Simulation summary

In experiments on unstrained Sc2Si2O7 (Fd-3m), a = 9.287 Å (powder, X-ray diffraction). In experiments on unstrained Sc2Si2O7 (pyrochlore, Fd-3m), the density is 4.28 g/cm³. r2SCAN gives pyrochlore-type scandium disilicate ((111)-plane biaxial strain: -1%) a cell parameter a of 9.249 Å, a crystallographic density D<sub>x</sub> of 4.334 g/cm^3, a mean nearest-neighbour (NN) spacing of 1.831 Å, a shortest O–neighbor distance in the first coordination shell of 1.762 Å, a longest center-to-vertex distance in the O coordination polyhedron of 2.010 Å and a strain component in the direction normal to (111) of 0.776 %.